HfNbCr2Mo4 in No. 123 by r2SCAN meta-GGA → lattice parameter along the a axis 4.423 Å, c-axis length 6.264 Å, density 10.29 g/cm³, average distance from each atom to its closest neighbor 2.702 Å, minimum first-shell distance around Nb 2.693 Å, first-shell Nb bond distance (max.) 2.693 Å
Ta2CS in No. 38, +2.4% biaxial strain in the (001) plane, other dimensions held by DFT (PBEsol) → calculated electronic band gap 0.00 eV
InAl3N4 in No. 6, +4.5% biaxial strain in the (001) plane by GLLB-SC → electron effective mass 0.24 m₀
LiGaTe2 in No. 160 by PET-OMat-S (machine-learned potential) (remark: without LO-TO splitting) → highest Γ-point phonon frequency 374 cm^-1 [experiment: LiGaTe2 (I-42d): highest zone-centre phonon = 340 cm⁻¹ (Raman and infrared spectra)]
AlTaO4 in No. 115 by r2SCAN meta-GGA (remark: doubtful) → electron effective mass 0.86 m₀
Au3Bi3In2Sn in No. 156, +1% biaxial strain in the (0001) plane by PET-OMAD-S (machine-learned potential) → strain energy 0.572 meV/atom, average in-plane stress (tensile positive) 0.337 GPa
HfSSe, two-dimensional structure by r2SCAN meta-GGA (remark: doubtful) → ionization energy 5.96 eV
TaSi4C5 in No. 160 by WC → DOS within ~0.2 eV of E_F 0.273 states/eV per atom
InAuAl2P4 in No. 25 by DFT (PBE) → DOS within ~0.2 eV of E_F 0.342 states/eV per atom
Pd2AuAg in No. 12 by DFT (PBE) → formation energy per atom -0.07 eV atom⁻¹
monoclinic Cr3Te4, -2% biaxial strain in the (010) plane by DFT (PBE) → atomic volume 24.1 Å^3/atom
KMo2S6 in Fd-3m by MACE-MPA-0 (machine-learned potential) → longitudinal sound velocity v_l (polycrystalline) 3.885 km s⁻¹, polycrystalline transverse sound velocity 2.159 km s⁻¹, elastic-constant Debye temperature T_D 243.8 K
GaAl2As3 in Imm2, -3.6% uniaxial strain along [100], other dimensions held by DFT (PBEsol) (remark: doubtful) → electron effective mass 0.31 m₀
rhombohedral CsGeBr3 in R3m by MACE-MPA-0 (machine-learned potential) → modulus of rigidity (Hill average) 6.13 GPa, Hill Young's modulus E_H 15.02 GPa, elastic stiffness coefficient c11 18.35 GPa, elastic stiffness coefficient c12 5.39 GPa, elastic stiffness coefficient c13 5.47 GPa, elastic stiffness coefficient c33 13.42 GPa
Fe2Co2PtNi3 in Pmm2 by DFT (PBE) → atomic volume 11.8 Å^3/atom
HfTa2Nb2C5 in No. 44, +3% biaxial strain in the (001) plane by DFT (PBE) → lattice parameter along the a axis 3.288 Å, lattice constant b 4.635 Å, c-axis length 15.69 Å, density 10.92 g/cm³, average distance from each atom to its closest neighbor 2.263 Å, minimum first-shell distance around Hf 2.302 Å